Computed values

Formula & Symmetry & System & observed & Functional & Remark & Result \\
\hline
AuGeAs2 & I-42d & Ag substituting for Au, 1 in 8 & - & MS-B86bl & - & density of states N(E) averaged over approximately E$_{F}$ ± 0.4 eV 0.408 states/eV per atom \\
Sc4C2F3 & - & sheet & - & HSE06 hybrid DFT & - & density of states N(E) averaged over approximately E$_{F}$ ± 0.4 eV 0.253 states/eV per atom \\
Sr$_{2}$MgAg$_{3}$Al$_{4}$ & P$\bar{4}$m2 & neutral Ag self-interstitial, 30-site supercell & - & vdW-DF-C09 & - & density of states N(E) averaged over approximately E$_{F}$ ± 0.4 eV 0.495 states/eV per atom \\
MoCo$_{4}$Pt & F$\bar{4}$3m & neutral vacancy on the Pt sublattice, 24-site supercell & - & r2SCAN meta-GGA & doubtful & density of states N(E) averaged over approximately E$_{F}$ ± 0.4 eV 1.008 states/eV per atom; near-E$_{F}$ spin polarization -42.15 %; total magnetic moment per cell 23.98 Bohr magnetons; maximum site-projected spin moment 1.799 Bohr magnetons \\
CaLa$_{2}$Zn & Immm & neutral La on the Zn site, 36-site supercell & - & HISS & - & density of states N(E) averaged over approximately E$_{F}$ ± 0.4 eV 0.729 states/eV per atom \\
Nb$_{3}$CN$_{2}$ & R32 & neutral N on the C site, 48-site supercell & - & GGA-PBEsol & - & density of states N(E) averaged over approximately E$_{F}$ ± 0.4 eV 0.348 states/eV per atom \\
CaCu7O12 & Im-3 & neutral Cu vacancy (6-fold site), 40-atom cell & - & GGA-PBEsol & - & density of states N(E) averaged over approximately E$_{F}$ ± 0.4 eV 0.692 states/eV per atom \\
Pd6AuAg & P4/mmm & neutral Pd vacancy (next to 4 Ag and 8 Pd), 32-atom cell & - & r²SCAN+SOC & - & density of states N(E) averaged over approximately E$_{F}$ ± 0.4 eV 1.126 states/eV per atom \\
In$_{2}$Se & P6$_{3}$/mmc & neutral vacancy on the Se sublattice, 24-site supercell & - & HSE12s & - & density of states N(E) averaged over approximately E$_{F}$ ± 0.4 eV 0.304 states/eV per atom \\
Pd$_{5}$Sn & R32 & - & - & DFT-LDA & - & density of states N(E) averaged over approximately E$_{F}$ ± 0.4 eV 0.797 states/eV per atom \\
Al$_{8}$C$_{3}$N$_{4}$ & R$\bar{3}$m & B on the C site (6-fold site), 1 of 9 replaced & - & GGA-PBEsol & - & density of states N(E) averaged over approximately E$_{F}$ ± 0.4 eV 0.074 states/eV per atom \\
CaAg$_{2}$Zn$_{2}$ & I4/mmm & In on the Ag site, 1 of 10 replaced & - & r2SCAN meta-GGA & - & density of states N(E) averaged over approximately E$_{F}$ ± 0.4 eV 0.414 states/eV per atom \\
TiFe$_{4}$Au & F$\bar{4}$3m & neutral Ti on the Au site, 24-site supercell & - & GGA-PBEsol & doubtful & density of states N(E) averaged over approximately E$_{F}$ ± 0.4 eV 0.960 states/eV per atom; near-E$_{F}$ spin polarization -16.07 %; total magnetic moment per cell 24.41 Bohr magnetons; maximum site-projected spin moment 1.790 Bohr magnetons \\
D019 Fe$_{3}$Ga & P6$_{3}$/mmc & - & Fe3Ga (Fm-3m): ordered moment = 1.7 μB (for Fe) & optPBE-vdW & - & density of states N(E) averaged over approximately E$_{F}$ ± 0.4 eV 0.845 states/eV per atom; near-E$_{F}$ spin polarization -0.88 %; maximum site-projected spin moment 2.113 Bohr magnetons \\
YTa2Ni9 & R-3m & neutral Ta vacancy, 36-atom cell & - & r2SCAN meta-GGA & - & density of states N(E) averaged over approximately E$_{F}$ ± 0.4 eV 1.016 states/eV per atom \\
NbMoIr$_{4}$Al$_{2}$ & P4/mmm & - & - & GGA-PBEsol & - & density of states N(E) averaged over approximately E$_{F}$ ± 0.4 eV 0.421 states/eV per atom \\
Sc$_{5}$Si$_{3}$ & P6$_{3}$/mcm & Bi on the Si site, 1 of 12 replaced & - & GGA-PBEsol & - & density of states N(E) averaged over approximately E$_{F}$ ± 0.4 eV 0.709 states/eV per atom \\
Cu3Au-type PtCu$_{3}$ & - & - & - & MS-PBEl & - & density of states N(E) averaged over approximately E$_{F}$ ± 0.4 eV 0.512 states/eV per atom \\
NbTi$_{5}$O$_{12}$ & C2/m & neutral vacancy on the O sublattice (site 4 of 5), 36-site supercell & - & GGA-PBEsol & - & density of states N(E) averaged over approximately E$_{F}$ ± 0.4 eV 0.492 states/eV per atom \\
SrPd2Ge2 & I4/mmm & Ba substituting for Sr, 1 in 5 & - & AM05 & - & density of states N(E) averaged over approximately E$_{F}$ ± 0.4 eV 0.548 states/eV per atom \\
SrAuZn2Sn & I4mm & Ge substituting for Sn, 11.1% Ge & - & r2SCAN meta-GGA & - & density of states N(E) averaged over approximately E$_{F}$ ± 0.4 eV 0.330 states/eV per atom \\
Ca$_{3}$Ir$_{2}$Si$_{4}$ & C2/m & - & - & r²SCAN+SOC & - & density of states N(E) averaged over approximately E$_{F}$ ± 0.4 eV 0.388 states/eV per atom \\
MoAl$_{4}$ & Cm & Bi on the Al site (site 1 of 7), 2.08% Bi substitution & - & r²SCAN+SOC & - & density of states N(E) averaged over approximately E$_{F}$ ± 0.4 eV 0.268 states/eV per atom \\
ordered In$_{2}$Se$_{0.5}$S$_{0.5}$ & Pm & - & - & r2SCAN meta-GGA & - & density of states N(E) averaged over approximately E$_{F}$ ± 0.4 eV 0.233 states/eV per atom; formation energy referenced to the Cmcm phases of In$_{2}$Se and In$_{2}$S 5.291 meV atom⁻¹ \\